## Pb6Pt2SrBa (Amm2, orthorhombic)
WC results
DOS within ~0.2 eV of E_F: 0.431 states/eV per atom

## GaIn2Te2S (P4mm, tetragonal), at 2 gigapascals
LDA results
DOS within ~0.2 eV of E_F: 0.413 states/eV per atom

## CdAl2Co4Mn (Pmmm, orthorhombic)
mBEEF results
DOS within ~0.2 eV of E_F: 0.469 states/eV per atom
electron spin polarization in an energy window around E_F: 20.47 %
largest local magnetic moment (spin contribution): 3.100 Bohr magnetons

## NiCo3Fe3 (I4mm, tetragonal), -2.4% equibiaxial strain in (110)
HSE06 results
DOS within ~0.2 eV of E_F: 0.442 states/eV per atom
electron spin polarization in an energy window around E_F: -60.32 %
largest local magnetic moment (spin contribution): 3.195 Bohr magnetons

## AuZr4C2As (P-6m2, hexagonal)
vdW-DF2 results
DOS within ~0.2 eV of E_F: 0.502 states/eV per atom

## YMg5 (P4/mmm, tetragonal)
rSCAN results
DOS within ~0.2 eV of E_F: 0.498 states/eV per atom

## La5As4Bi (I4/mmm)
PBEsol results
DOS within ~0.2 eV of E_F: 0.105 states/eV per atom
Voigt–Reuss–Hill shear modulus: 38.47 GPa
aggregate Young's modulus Y (VRH): 96.73 GPa
c11: 114.5 GPa
c12: 64.29 GPa
c13: 19.52 GPa

## ZrAl2 (P6222), on the lattice of ZrSi2
PBEsol results
DOS within ~0.2 eV of E_F: 1.202 states/eV per atom
c11: 54.94 GPa
c12: 247.6 GPa
c13: 121.9 GPa
c33: 286.4 GPa
c44: -297.3 GPa

## BiLu4SbS4 (P4/mmm, tetragonal), constrained to the Gd4BiSbS4 lattice
PBEsol results
DOS within ~0.2 eV of E_F: 0.464 states/eV per atom

## B11 AuTi (P4/nmm, tetragonal)
r2SCAN+SOC results
DOS within ~0.2 eV of E_F: 0.509 states/eV per atom

## AlMn3 (P6_3/mmc, hexagonal)
LDA results
remark: not the ground state
DOS within ~0.2 eV of E_F: 1.490 states/eV per atom
electron spin polarization in an energy window around E_F: 15.24 %
largest local magnetic moment (spin contribution): 0.277 Bohr magnetons

## ZnAuSr2 (P2_1/m, monoclinic), +1.5% equibiaxial strain in (001)
PBEsol results
DOS within ~0.2 eV of E_F: 0.652 states/eV per atom
energy difference ΔE with respect to the unstrained lattice: 1.581 meV per atom
average of the two in-plane principal stresses (tension taken as positive): 0.543 GPa

## AlTiO3 (R-3, rhombohedral)
mBEEF results
DOS within ~0.2 eV of E_F: 0.391 states/eV per atom
electron spin polarization in an energy window around E_F: 100 %
largest local magnetic moment (spin contribution): 0.917 Bohr magnetons

## ZnSnPbSe3 (Imm2, orthorhombic)
r2SCAN-L results
DOS within ~0.2 eV of E_F: 0.055 states/eV per atom

## AlCo3WMo2Ge2 (Pm, monoclinic)
r2SCAN results
DOS within ~0.2 eV of E_F: 0.856 states/eV per atom

## Sc2Rb2P2S (I4/mmm, tetragonal)
HSE06 results
DOS within ~0.2 eV of E_F: 0.156 states/eV per atom

## NiAs-type SnIr (P6_3/mmc, hexagonal)
HSEsol results
DOS within ~0.2 eV of E_F: 0.310 states/eV per atom
⟨v_F⟩: 9.702 10⁵ m/s

## Au4Pd4Mg (I4/mmm, tetragonal)
vdW-DF2 results
DOS within ~0.2 eV of E_F: 0.395 states/eV per atom

## β-tungsten monoboride (Cmcm, orthorhombic), uniaxial strain ∥ [010]: -1.6%
HISS+SOC results
DOS within ~0.2 eV of E_F: 0.301 states/eV per atom
⟨v_F⟩: 7.926 10⁵ m/s
energy difference ΔE with respect to the unstrained lattice: 3.609 meV per atom
axial stress under uniaxial loading (tensile positive): -7.700 GPa

## Bi5Ta3In (P6/mmm, hexagonal), -3% equibiaxial strain in (10-10)
HSE06 results
remark: doubtful: the k-mesh, or the interpolation on it, may be too coarse
DOS within ~0.2 eV of E_F: 0.457 states/eV per atom

## Cr4Zn2CN (P-3m1)
HSE06 results
DOS within ~0.2 eV of E_F: 0.438 states/eV per atom

## Si5C3 (P-4m2), at 3 GPa
vdW-DF-C09 results
remark: doubtful
DOS within ~0.2 eV of E_F: 0.233 states/eV per atom

## Co5Pd4 (I4/mmm, tetragonal), spin-paired calculation
PBEsol results
DOS within ~0.2 eV of E_F: 2.781 states/eV per atom

## Ga4Nb3Ti (Pmm2, orthorhombic), +3% equibiaxial strain in (001)
HSE06 results
DOS within ~0.2 eV of E_F: 0.358 states/eV per atom

## MnPd2In (Fm-3m), +1% biaxial strain in the (001) plane
HSE06 results
DOS within ~0.2 eV of E_F: 0.328 states/eV per atom
electron spin polarization in an energy window around E_F: -14.35 %
largest local magnetic moment (spin contribution): 4.478 Bohr magnetons
experiment: unstrained MnPd2In (cubic, Fm-3m): ordered moment = 4.3 μB (for Mn, 4.2 K)

## ZnSn2PbTe4 (P4mm, tetragonal)
r2SCAN results
DOS within ~0.2 eV of E_F: 0.136 states/eV per atom

## Mo4WSc (C2/m, monoclinic), uniaxial strain ∥ [001]: +2%
WC results
DOS within ~0.2 eV of E_F: 0.710 states/eV per atom

## CaEuFe4Si4 (Cmmm), -3% biaxial strain in the (010) plane, other dimensions held
r2SCAN results
remark: doubtful: it relaxed to a cell whose proportions differ from the given one's by over 8%
DOS within ~0.2 eV of E_F: 0.556 states/eV per atom
electron spin polarization in an energy window around E_F: 66.40 %
largest local magnetic moment (spin contribution): 6.662 Bohr magnetons
energy difference ΔE with respect to the unstrained lattice: 23.00 meV per atom
average of the two in-plane principal stresses (tension taken as positive): -8.380 GPa

## Ni (Fm-3m), +1.5% uniaxial strain along [111]
TPSS results
DOS within ~0.2 eV of E_F: 1.538 states/eV per atom
⟨v_F⟩: 2.929 10⁵ m/s
electron spin polarization in an energy window around E_F: -78.91 %
largest local magnetic moment (spin contribution): 0.659 Bohr magnetons
energy difference ΔE with respect to the unstrained lattice: 2.339 meV per atom
axial stress under uniaxial loading (tensile positive): 5.280 GPa
experiment: unstrained Ni (Fm-3m): ordered moment = 0.62 μB (for Ni, neutron scattering)

## BaAgGa3 (I4mm)
SCAN+rVV10 results
DOS within ~0.2 eV of E_F: 0.402 states/eV per atom

## Mg3YLu2Rh2Au (Amm2)
r2SCAN results
DOS within ~0.2 eV of E_F: 0.528 states/eV per atom

## Au2InSn (Pmmn), started as P21/m
LDA results
DOS within ~0.2 eV of E_F: 0.328 states/eV per atom